Simulation summary

HfVB2 (Amm2)
functional: PET-OMAD-S (machine-learned potential)
heat of formation: -0.77 eV per atom

Ti3Co2Cu (P4/mmm), +1.5% biaxial strain in the (001) plane
functional: EAM (force field)
remark: without LO-TO splitting
highest phonon wavenumber at q = 0 (without LO–TO splitting): 266 1/cm

Hf3Ge3N8 (R-3m), +3% biaxial strain in the (11-20) plane, other dimensions held
functional: r²SCAN
static relative permittivity: 42.0

SrPb3Se4 (Cmmm)
functional: PET-MAD-S 1.6 (machine-learned potential)
atomic volume: 29.9 A^3/atom

AgBa2Br5 (C2/c), on the lattice of AgPb2Br5
functional: GGA-PBEsol
remark: without LO-TO splitting
highest phonon wavenumber at q = 0 (without LO–TO splitting): 163 1/cm

Ruddlesden–Popper Sr3Ti2O7 (I4/mmm), +2.25% shear strain between [100] and [001]
functional: RS-DDH
calculated energy band gap: 3.82 eV
experimental value: unstrained Sr3Ti2O7 (layered perovskite, I4/mmm): band gap = 3.2 eV

BaSnS3 (R-3c)
functional: vdW-DF-C09
remark: doubtful: the gap is so narrow that the bands may be inverted
me*: 0.57 m_0

Sn2SSeTe2 (P3m1), -1% biaxial strain in the (0001) plane
functional: r2SCAN+D3(BJ)
lattice constant a: 3.900 Å
lattice parameter c: 12.65 Å
mass density: 6.015 g cm⁻³
average nearest-neighbour interatomic distance: 2.764 Å
smallest first-neighbour distance of sulfur: 2.660 Å
maximum distance from S to its first-shell neighbors: 2.660 Å

RaSrF2 (R-3m)
functional: r²SCAN
heat of formation: -3.05 eV per atom

Mn2CoAl3 (P4/mmm)
functional: DFT-LDA
average DOS within approximately ±0.2 eV of the Fermi level: 0.471 states/eV per atom
spin polarization P close to the Fermi level: -26.54 %
largest on-site spin moment: 2.293 μB

Zr2As (I4/mmm), on the lattice of Ti2As
functional: PET-OMat-S (machine-learned potential)
remark: without LO-TO splitting
highest phonon wavenumber at q = 0 (without LO–TO splitting): 338 1/cm

NbCd3 (Pm-3m)
functional: PET-OMat-S (machine-learned potential)
remark: without LO-TO splitting
highest phonon wavenumber at q = 0 (without LO–TO splitting): 168 1/cm

Si (P2_1/m), at 8 GPa
functional: rVV10
calculated energy band gap: 0.28 eV
experimental value: Si (cubic, Fd-3m) at ambient pressure: band gap = 1.12 eV (298 K)

Ba3MgZn2Cu6 (C2/m)
functional: GGA-PBEsol
bulk modulus B: 48 GPa

Zr2AgAl (P4/mmm), +1% uniaxial strain along [110]
functional: r²SCAN
mean magnitude of the group velocity on the Fermi surface: 3.590 10⁵ m/s
energy relative to the unstrained structure: 0.493 meV/atom
longitudinal stress in uniaxial tension (+) or compression (−): 1.005 GPa

Ta3VC2 (Pm)
functional: N12
average DOS within approximately ±0.2 eV of the Fermi level: 0.336 states/eV per atom

MgCd2Zn3Se6 (P3m1)
functional: GGA-PBEsol
remark: without LO-TO splitting
highest phonon wavenumber at q = 0 (without LO–TO splitting): 311 1/cm

K4Na2PSb (P-6m2)
functional: r²SCAN
directional harmonic mean hole mass ⟨1/mh*⟩⁻¹: 0.683 m_0

BaCrF6 (R-3m)
functional: r2SCAN+rVV10
atomic volume: 13.6 A^3/atom
experimental value: volume = 13.83 Å³/atom (diffraction)

WPdCo (Cmcm)
functional: PET-OMat-S (machine-learned potential)
remark: without LO-TO splitting
highest phonon wavenumber at q = 0 (without LO–TO splitting): 281 1/cm

BiGaSeO6 (P312)
functional: PET-OMat-S (machine-learned potential)
C44: 69.70 GPa
VRH Poisson's ratio: 0.297
polycrystalline longitudinal sound velocity: 5.816 km s⁻¹
isotropic aggregate VS: 3.125 km s⁻¹
Debye characteristic temperature from elastic data: 447.9 K

AgCu2SbTe4 (I-42m), at 2 GPa
functional: GGA-PBEsol
lowest optical phonon frequency at Γ (imaginary shown as negative): 33.03 1/cm

NaIrSSe (R3m)
functional: PET-OMAD-S (machine-learned potential)
lowest optical phonon frequency at Γ (imaginary shown as negative): 111.0 1/cm

Ca2GeSe3 (P-3m1)
functional: OFR2
atomic volume: 24.3 A^3/atom

YBi3O4Se2 (Amm2), +0.5% biaxial strain in the (001) plane
functional: r²SCAN
maximum distance from Se to its first-shell neighbors: 3.891 Å
lattice strain Δd/d0 of the (001) planes: -0.373 %

Ga4AlP3As2 (R3m), +1.5% biaxial strain in the (10-10) plane
functional: GFN1-xTB (tight binding)
atomic volume: 23.1 A^3/atom

NaInBr4 (I-4)
functional: DFT-LDA
calculated minimum direct band gap: 2.694 eV

SrZrO2S (P4mm)
functional: r²SCAN
directional harmonic mean hole mass ⟨1/mh*⟩⁻¹: 1.066 m_0

Cu2MnSnTeSe3 (Cm)
functional: DFT-LDA
atomic volume: 23.6 A^3/atom

TiVMo2O6 (R3)
functional: PBEsol+DMFT
maximum PM-phase persistent d-shell moment: 2.237 μB
highest instantaneous on-site magnetic moment of the d electrons: 2.537 μB

rock-salt PbSe (Fm-3m), -2.4% biaxial strain in the (110) plane
functional: HSE
calculated energy band gap: 0.44 eV
experimental value: unstrained PbSe (Fm-3m): band gap = 0.28 eV (300 K)

CdHg2ZnTe4 (P-4m2), +1% biaxial strain in the (110) plane
functional: Stillinger-Weber (force field)
atomic volume: 32.6 A^3/atom